Simulation summary

Experimentally, Mg0.5Zn0.5O (alloy, P63mc) has a band gap of 4.5 eV (film). HSE06@PBE gives ordered Mg0.5Zn0.5O in Pm (biaxially strained by +2% in the (010) plane) a theoretical smallest direct gap of 3.385 eV.
PBE predicts that L12 TaCo3 in Pm-3m has a bulk modulus of 252 GPa.
PET-MAD-S 1.6 (machine-learned potential) predicts that Sc1 Si2 V1 in Pmc21 (uniaxial strain ε = +3% along [001]) has an energy relative to the unstrained structure of 5.676 meV per atom and an applied uniaxial stress (σ > 0 for tension) of 4.079 GPa.
PET-MAD-S 1.6 (machine-learned potential) predicts that Ga1 P2 Sc1 in R-3m has a lowest optical phonon frequency at Γ (imaginary shown as negative) of 118.0 cm⁻¹.
HSE06@PBE gives Br6 Se1 Tl2 in Fm-3m (in the K2SeBr6 lattice) a theoretical bandgap energy of 2.43 eV.
PBE gives ordered AlAs0.5P0.5 in P-4m2 a cell volume per atom of 22.2 Å³/atom.
HSE06@PBE predicts that an atomically thin sheet of In1 Sb1 Se1 Te2 (remark: doubtful: the step to a band edge, which was taken from another method's bands, may not hold here) has an ionization potential of 5.25 eV.
PBEsol predicts that Al1 O3 Y1 in R32 (uniaxial strain ε = -2% along [0001]) has an energy relative to the unstrained structure of 2.427 meV per atom and an applied uniaxial stress (σ > 0 for tension) of -3.314 GPa.
r2SCAN predicts that Al1 Ga5 N6 in P3m1 has a cell volume per atom of 11.2 Å³/atom.
PBE predicts that SnGeTe2 in P4/mmm (+2% biaxial strain in the (001) plane) has a theoretical bandgap energy of 0.00 eV.
PBEsol+SOC gives YLuSbBi in R3m (remark: doubtful: it includes the strain energy of another functional's geometry) a formation energy of -0.96 eV per atom.
r2SCAN gives Al4P3As in Pm a mass density of 2.719 g/cm^3, an average nearest-neighbor distance ⟨dNN⟩ of 2.378 Å, an a-axis lattice constant of 6.403 Å, a b of 3.898 Å, a cell parameter along the c axis of 6.748 Å and a conventional unit-cell parameter β of 90.00 degrees.
PBEsol gives O6 Pb2 Sn1 Ti1 in P4mm (uniaxial strain ε = +0.5% along [001]) an energy relative to the unstrained structure of 0.028 meV per atom and an applied uniaxial stress (σ > 0 for tension) of 0.308 GPa.
PBE+U gives Au2 In1 Tm1 in Fm-3m (in the TmCu2In lattice) an average DOS within approximately ±0.2 eV of the Fermi level of 0.405 states/eV per atom, a mean Fermi speed of 8.698 10⁵ m/s, a spin polarization P close to the Fermi level of -4.79 % and a largest atomic spin magnetic moment of 1.043 Bohr magnetons.
WC gives spinel ZnIn2O4 (uniaxial strain ε = -1.2% along [001]) an energy relative to the unstrained structure of 0.745 meV per atom and an applied uniaxial stress (σ > 0 for tension) of -1.514 GPa.
HSE06@PBE gives Al2 La1 Lu1 O6 in P4/mmm (4.5 GPa) a theoretical smallest direct gap of 5.460 eV.
PBEsol predicts that NbTi3O8 in C2/m (-1.2% biaxial strain in the (100) plane) has an energy relative to the unstrained structure of 2.971 meV per atom and a mean in-plane stress σ∥ (positive = tensile) of -3.502 GPa.
PBEsol predicts that Cs1 Cu1 N2 Sn1 in P-4m2 has a cell volume per atom of 19.6 Å³/atom.
PBEsol gives an atomically thin sheet of Mo1 S6 W2 an a-axis lattice constant of 3.143 Å, a b of 16.33 Å, an average nearest-neighbor distance ⟨dNN⟩ of 2.395 Å and a thickness d from the bottommost to the topmost atom of 3.135 Å.
In the lab, In1 N1 (wurtzite, P63mc) shows a bulk modulus of 144 GPa (X-ray diffraction). GFN1-xTB (tight binding) gives In1 N1 in P-6m2 (remark: doubtful: the cell is unstable against strain in DFT) a bulk modulus of 109 GPa.
PBE predicts that Cd2 Cu1 Mn1 in P4/mmm (biaxially strained by -2.4% in the (001) plane) has a net magnetic moment μ of 0.94 μ_B/atom.
PBE predicts that C1 N2 Ti3 in P-3m1 (biaxially strained by -0.8% in the (0001) plane) has a strain component in the direction normal to (0001) of 0.480 %.
PBEsol gives ordered Sn0.4Si0.6 in C2/m (sheared by +2.4% between the [001] and [010] axes) (remark: doubtful: the gap is so narrow that the bands may be crossed or inverted) a theoretical bandgap energy of 0.13 eV.
LDA predicts that ordered Sc0.6In0.4N in C2/m has a theoretical smallest direct gap of 1.312 eV.
PBEsol predicts that Cd1 S1 Se1 Zn1 in Pmm2 has an a-axis lattice constant of 4.003 Å, a b of 4.054 Å, a cell parameter along the c axis of 5.787 Å, a mass density of 5.107 g/cm^3, an average nearest-neighbor distance ⟨dNN⟩ of 2.420 Å and a shortest Cd nearest-neighbour distance of 2.524 Å.
MACE-MPA-0+D3(BJ) (machine-learned potential) gives As1 Cu1 Mn2 Se4 in Cm a formation energy of -0.23 eV per atom.
LDA predicts that Br1 I1 K6 O2 in P4/mmm has a conduction-band effective mass of 0.31 mₑ.
PBE gives B6 Ni20 Zn3 in Fm-3m a largest atomic spin magnetic moment of 0.000 Bohr magnetons.
r2SCAN predicts that ordered W0.5Mo0.5 in R3 has an average DOS within approximately ±0.2 eV of the Fermi level of 0.423 states/eV per atom.
revPBE predicts that Mo1 P4 Ta1 V2 in P-6m2 (biaxially strained by -1% in the (0001) plane) has an average DOS within approximately ±0.4 eV of the Fermi level of 0.399 states/eV per atom.
r2SCAN gives an atomically thin sheet of I2 Te2 Zr1 a conduction-band effective mass of 1.31 mₑ.
PBE gives O6 Pb1 Sn1 Sr1 Ti1 in R3m (uniaxial strain ε = +0.75% along [0001]) a cell volume per atom of 13.3 Å³/atom.